Calculated properties

1. CdHgZn2Se2S2 in Pm, Bi_Hg center, substitution level 1/4: DFT-PBEsol (remark: doubtful) substitutional energy 1.16 eV
2. CaGa2(10-10) in P63/mmc, 15.7 Å thick: PET-OMat-S (machine-learned potential) E_surf 1.15 J/m^2
3. 4H-elemental silver: DFT-PBEsol cell volume per atom 16.7 Å3/atom; vs experiment: volume = 18.04 Å³/atom (diffraction)
4. HfTiSi2, (100) slab, ~7 Å thick, indexed on the ordered crystal's axes, outermost Ti replaced by Ta: r²SCAN+rVV10 WF 4.01 eV